DFT results

At the r²SCAN+rVV10 level, P4S5I2 (space group P1) shows a volume of 29.3 Å³ per atom. At the GGA-PBE level, UYN3 (space group Pnma) shows a volume of 14.2 Å³ per atom. According to GGA-PBEsol, RhTcGeAs (space group Pmc2_1) has a volume of 14.9 Å³ per atom. At the GGA-PBE level, AlZnSc6O2 (space group Fm-3m) shows a volume of 16.8 Å³ per atom. According to r²SCAN+rVV10, KOH·H2O (space group Pmm2) has a volume of 11.1 Å³ per atom. At the r²SCAN level, boron phosphate (space group P-43n) shows a volume of 13.0 Å³ per atom. As measured, BPO4 (P3121) has a volume of 9.48 Å³/atom (diffraction). At the r²SCAN level, Ga8Pt3Np3 (space group Immm) shows a volume of 18.5 Å³ per atom. According to r²SCAN, FeTi2N (space group P6_3/mmc) has a volume of 12.1 Å³ per atom. According to GGA-PBE, Hf5Y2O13 (space group C2) has a volume of 12.3 Å³ per atom. According to r²SCAN, Au2Eu (space group Imma) has a volume of 23.5 Å³ per atom. According to r²SCAN+rVV10, Bi2MgLa2I2 (space group R-3m) has a volume of 37.1 Å³ per atom. According to r²SCAN+D4, Bi2OS2 (space group P4/nmm) has a volume of 21.8 Å³ per atom. At the GGA-PBE level, SnBaS3 (space group Pnma) shows a volume of 25.3 Å³ per atom. According to GGA-PBE, Au3Rb5O2 (space group Pbam) has a volume of 31.8 Å³ per atom. In the lab, it shows a volume of 29.92 Å³/atom (diffraction). At the r²SCAN level, silver selenide (space group C2/c) shows a volume of 20.5 Å³ per atom. As measured, Ag2Se (P212121) has a volume of 19.80 Å³/atom (diffraction). According to r²SCAN, Re2V (space group P-3m1) (spin-restricted) has a volume of 14.2 Å³ per atom.